Calculated properties

Sn3STe2 [P-3m1] by GGA-PBEsol => volume 28.4 Å³/atom
rock-salt CaS [Fm-3m] by r²SCAN => volume 23.2 Å³/atom; vs experiment: volume = 23.03 Å³/atom (diffraction)
akimotoite (MgSiO3), at 9 GPa by PET-OMAD-S (machine-learned potential) => volume 8.5 Å³/atom; vs experiment: MgSiO3 (R-3) at ambient pressure: volume = 8.75 Å³/atom (diffraction)
calcium cadmium phosphide (CaCd2P2) [C2/m] by PET-OMAD-S (machine-learned potential) => volume 21.6 Å³/atom; vs experiment: CaCd2P2 (P-3m1): volume = 22.28 Å³/atom (diffraction)
rock-salt PbSe [Fm-3m], at 6 GPa by GGA-PBEsol => volume 25.9 Å³/atom; vs experiment: PbSe (Fm-3m) at ambient pressure: volume = 28.45 Å³/atom (120 K, diffraction)
CaF2-type CoSi2, +1.5% uniaxial strain along [001] by PET-MAD-S 1.6 (machine-learned potential) => volume 12.5 Å³/atom; vs experiment: unstrained CoSi2 (Fm-3m): volume = 12.87 Å³/atom (diffraction)
RuCuAl intermetallic [I4mm] by GGA-PBE => volume 13.4 Å³/atom
NaSbF6 [Fm-3m], -1.5% uniaxial strain along [111] by r²SCAN => volume 17.7 Å³/atom; vs experiment: unstrained NaSbF6 (Fm-3m): volume = 17.13 Å³/atom (diffraction)
L12 Al3Sc by LDA => volume 16.4 Å³/atom
rhombohedral KNbO3 [R3m] by GGA-PBEsol => volume 12.8 Å³/atom; vs experiment: KNbO3 (P4mm): volume = 12.98 Å³/atom (diffraction)
cubic HgF2, -0.8% uniaxial strain along [111] by GGA-PBEsol => volume 14.2 Å³/atom; vs experiment: unstrained HgF2 (Fm-3m): volume = 14.17 Å³/atom (diffraction)
half-Heusler ZnLiAs by r²SCAN+D3(BJ) => volume 16.8 Å³/atom